{"formula": "Nb2TaK3O9", "sg": "No. 65", "case": "biaxial ε_∥ = +1.6%, (001) plane", "xc": "HSE06@PBE", "calculated smallest direct gap [eV]": 3.690}
{"formula": "Sn2NiCu2Ag3", "sg": "No. 38", "case": "biaxial ε_∥ = -1.5%, (010) plane", "xc": "PBEsol", "lattice constant a [Å]": 4.381, "lattice constant b [Å]": 5.778, "lattice constant c [Å]": 9.950, "density [g/cm³]": 9.847, "mean distance to the nearest neighbour [Å]": 2.686, "shortest distance from Cu to its first shell of neighbours [Å]": 2.620}
{"formula": "HfBa2O4", "sg": "No. 139", "case": "-2% strain applied along the [001] axis", "xc": "PBEsol", "mean transverse strain [%]": 0.484}
{"formula": "CoCu3", "sg": "No. 25", "xc": "PBEsol", "density of states within about 0.2 eV of the Fermi level [states/eV per atom]": 0.835, "mean Fermi velocity [10⁵ m/s]": 2.911, "spin polarisation near the Fermi level [%]": -54.77, "largest spin moment on one atom [μB]": 1.422, "Drude plasma energy (mean over directions) [eV]": 6.024, "resistivity times mean free path, ρλ (mean over directions) [10⁻¹⁶ Ω m²]": 7.425}
{"formula": "AlY3N4", "sg": "No. 166", "xc": "B3LYP+D3(BJ)-ATM", "calculated band gap [eV]": 1.83}
{"formula": "Hf2TiO6", "sg": "P-3m1", "case": "at 20 GPa", "xc": "r2SCAN", "volume [Å³/atom]": 9.6}
{"formula": "zinc metastannate", "sg": "No. 161", "xc": "PBE", "lattice constant a [Å]": 5.350, "lattice constant c [Å]": 14.22, "density [g/cm³]": 6.558, "mean distance to the nearest neighbour [Å]": 2.034, "shortest distance from Zn to its first shell of neighbours [Å]": 2.023, "longest distance from Zn to its first shell of neighbours [Å]": 2.023, "experiment": "a = 5.262, c = 14.003 Å (powder)"}
{"formula": "ordered InGa0.5Al0.5O3", "sg": "No. 187", "case": "biaxial ε_∥ = -4.5%, (0001) plane", "xc": "PBE", "lowest optical phonon at the zone centre (negative if imaginary) [cm⁻¹]": 83.54, "mean electronic relative permittivity": 4.119, "long-wavelength refractive index (mean over directions)": 2.030, "birefringence (extraordinary less ordinary index)": -0.003}
{"formula": "Co8Ta3Mo", "sg": "No. 156", "xc": "LDA", "density of states within about 0.4 eV of the Fermi level [states/eV per atom]": 1.435}
{"formula": "modified-fluorite ruthenium dioxide", "xc": "r2SCAN", "lattice constant a [Å]": 4.844, "density [g/cm³]": 7.777, "mean distance to the nearest neighbour [Å]": 1.983, "shortest distance from Ru to another atom [Å]": 1.983, "experiment": "a = 4.859 Å (time-of-flight neutron powder diffraction); RuO2 (tetragonal, P42/mnm): density = 6.97 g/cm³ (relative density)"}
{"formula": "monoclinic zirconia", "sg": "No. 14", "xc": "PBE", "density [g/cm³]": 5.675, "mean distance to the nearest neighbour [Å]": 2.094, "lattice constant a [Å]": 5.190, "lattice constant b [Å]": 5.242, "lattice constant c [Å]": 5.379, "β of the conventional cell [°]": 99.69, "experiment": "density = 5.65 g/cm³ (monoclinic), a = 5.145, b = 5.208 Å (monoclinic (baddeleyite), on the paper's own axes)"}
{"formula": "Al3FeLu2", "sg": "No. 166", "xc": "LDA (VWN)", "density of states within about 0.2 eV of the Fermi level [states/eV per atom]": 0.843, "spin polarisation near the Fermi level [%]": -22.91, "largest spin moment on one atom [μB]": 1.814}
{"formula": "TaPb2ScSe6", "sg": "No. 225", "xc": "SevenNet-l3i5 (machine-learned potential)", "formation energy [eV/atom]": -0.65}
{"formula": "hexagonal-diamond germanium", "sg": "No. 194", "case": "biaxial ε_∥ = -2%, (0001) plane", "xc": "PET-OMat-S (machine-learned potential)", "energy relative to the unstrained cell [meV/atom]": 8.949, "mean in-plane stress, positive in tension [GPa]": -3.141}
{"formula": "double perovskite barium magnesium tungstate", "sg": "No. 225", "case": "biaxial ε_∥ = +1.6%, (001) plane", "xc": "LDA (VWN)", "calculated band gap [eV]": 2.76}
{"formula": "MgPb", "sg": "Pmma", "xc": "AM05", "density of states within about 0.2 eV of the Fermi level [states/eV per atom]": 0.415, "mean Fermi velocity [10⁵ m/s]": 11.68}
{"formula": "B2 rubidium bromide", "xc": "optB88-vdW", "volume [Å³/atom]": 34.5, "experiment": "RbBr (Fm-3m): volume = 40.65 Å³/atom (diffraction)"}
{"formula": "LiAgS", "sg": "No. 63", "xc": "rSCAN", "electron effective mass [m_e]": 0.36}
{"formula": "Mo7W", "sg": "Im-3m", "xc": "SCAN", "density of states within about 0.2 eV of the Fermi level [states/eV per atom]": 0.466}
{"formula": "InAgCa6", "sg": "No. 187", "xc": "PBEsol", "remark": "without LO-TO splitting", "highest zone-center phonon [cm-1]": 211}
{"formula": "Al2NP", "sg": "No. 115", "case": "at the lattice parameters of Ga2NP", "xc": "PBEsol", "bulk modulus [GPa]": 105}
{"formula": "MAX-phase GaMo2C", "case": "biaxial ε_∥ = +1.2%, (0001) plane", "xc": "PBEsol", "remark": "doubtful", "energy relative to the unstrained cell [meV/atom]": 1.936}
{"formula": "Al2GaCu2", "sg": "No. 156", "xc": "LDA (VWN)", "density of states within about 0.2 eV of the Fermi level [states/eV per atom]": 0.319}
{"formula": "GeTe", "sg": "Pnma", "xc": "PET-OMat-S (machine-learned potential)", "remark": "doubtful: it includes the strain energy of another functional's geometry", "energy relative to the rocksalt structure [meV/atom]": -8.78}